[TM] ZnMgSi2As4 (I-4, tetragonal): volume = 22.2 Å³/atom
[r2SCAN+rVV10] cobalt monoboride (Pnma, orthorhombic), biaxial ε∥ = -1.6%, (001) plane: volume = 7.4 Å³/atom; vs experiment: unstrained CoB (Pnma): volume 7.86 Å³/atom (diffraction)
[vdW-DF3-opt2] wurtzite BP (P63mc), -1.6% uniaxial strain along [11-20]: volume = 11.5 Å³/atom; vs experiment: unstrained BP (F-43m): volume 11.68 Å³/atom (diffraction)
[DFT (LDA)] AlGaAsSb (Pmm2, orthorhombic), biaxial ε∥ = -2.4%, (001) plane: volume = 24.5 Å³/atom